Simulation summary

rVV10 run on AgNCO in P21/m, #11 (remark: without LO-TO splitting) finished: ω_max(Γ) = 2158 cm-1; vs measured: highest zone-centre phonon 2152 cm⁻¹ (powder, FT-IR absorption)
DFT-PBEsol run on CsRbLi2Zn2S4 in C2, #5 finished: average electronic part of the relative permittivity = 4.599, long-wavelength index of refraction (isotropic average) = 2.144